## rutile-type TeO2
hybrid DFT (HSE06) results
calculated band gap: 0.45 eV
experiment: TeO2 (P41212): optical gap = 3.69 eV (from a Tauc plot for an indirect gap, at room temperature, by diffuse reflectance, on a powder)

## V2MgS4 (Pnnm)
hybrid DFT (HSE06) results
calculated band gap: 1.46 eV

## RuAl2 (I4/mmm)
hybrid DFT (HSE06) results
calculated band gap: 0.45 eV
experiment: RuAl2 (Fddd): band gap = 0.3 eV (polycrystal, 95% dense, Arrhenius fit of resistivity above 500 K)

## CsRbCdSiSe4 (Pca21)
r2SCAN+rVV10 results
calculated band gap: 2.47 eV

## InCuSiTe4 (I-4)
hybrid DFT (HSE06) results
calculated band gap: 1.61 eV

## CdRb2GeTe4 (Fddd)
hybrid DFT (HSE06) results
calculated band gap: 1.46 eV

## Zr4O5N2 (I4cm)
DD-RSH-CAM with spin-orbit coupling results
calculated band gap: 4.09 eV

## WLa2O6 (Pmn21)
DFT (r2SCAN) results
calculated band gap: 3.31 eV